C16H12O2S2 (P21/c): calculated and measured properties

Volume: calculated: r²SCAN+rVV10 10.07 Å³/atom | experiment: 10.63 Å³/atom (298 K, diffraction)